DFT results

## LaCu2 (space group P6/mmm), on the lattice of LaGa2
LDA results
computed electronic band gap: 0.00 eV

## rock salt TaC (space group #225)
PBEsol results
single-crystal elastic constant C44: 181.9 GPa
VRH Poisson's ratio: 0.229
longitudinal sound velocity vl (polycrystalline): 6.679 km/s
vt (polycrystal): 3.960 km/s
Debye temperature derived from elastic moduli: 587.6 K
measured: C44 = 190 GPa (B1, single crystal, neutron data), Poisson's ratio = 0.24 (face centered cubic), Debye temperature = 572 K (NaCl type, from elastic constants)

## w-BN (space group #186)
PBEsol results
single-crystal elastic constant C13: 61.44 GPa
single-crystal elastic constant C33: 1047 GPa
single-crystal elastic constant C44: 332.9 GPa
VRH Poisson's ratio: 0.122
hardness (Vickers, empirical estimate): 58.72 GPa
longitudinal sound velocity vl (polycrystalline): 16.07 km/s
measured: Knoop hardness = 3400 kgf/mm² (wurtzite), longitudinal speed of sound = 16000 m/s (wurtzite, orientational average, inelastic X-ray scattering); BN (cubic, F-43m): Poisson's ratio = 0.15

## ZnO
PBEsol results
remark: without LO-TO splitting
maximum zone-center phonon frequency (no LO-TO splitting): 532 1/cm
measured: highest zone-centre phonon = 551.7 cm⁻¹ (single crystal, 10 K, inelastic neutron scattering)

## trigonal HfSiC₂ (space group #156)
MACE-MPA-0 (machine-learned potential) results
remark: doubtful: it relaxed to a cell whose proportions differ from the given one's by over 8%; without LO-TO splitting
maximum zone-center phonon frequency (no LO-TO splitting): 638 1/cm

## rhombohedral KSe₃Br (space group #160)
r²SCAN results
remark: doubtful
electron effective mass m*: 5.88 m₀

## cubic Sr₂Si
GW (G0W0@PBE) results
remark: doubtful: the step to a band edge, which was taken from another method's bands, may not hold here
computed electronic band gap: 0.79 eV

## hexagonal ReC₂ (space group #194), on the lattice of ReB2
r²SCAN results
ρλ figure of merit for c-axis transport: 5.208 10⁻¹⁶ Ω m²

## rock salt SrTe, -3% uniaxial strain along [001]
PET-MAD-S 1.6+D3(BJ) (machine-learned potential) results
strain-induced change in total energy: 9.931 meV atom⁻¹
uniaxial stress σ (positive in tension): -3.093 GPa

## tetragonal Ru₂AgTi (space group #119)
PBE results
computed electronic band gap: 0.00 eV

## cubic BiPdMg (space group #216)
PBEsol results
compression modulus: 80 GPa

## Mo2SbP (space group P-6m2)
PBEsol results
D_calc: 8.689 g/cm^3
average nearest-neighbor distance ⟨dNN⟩: 2.514 Å
lattice parameter a: 3.307 Å
cell length c: 6.952 Å
average nearest-neighbor distance at the 6-coordinate Sb site: 2.733 Å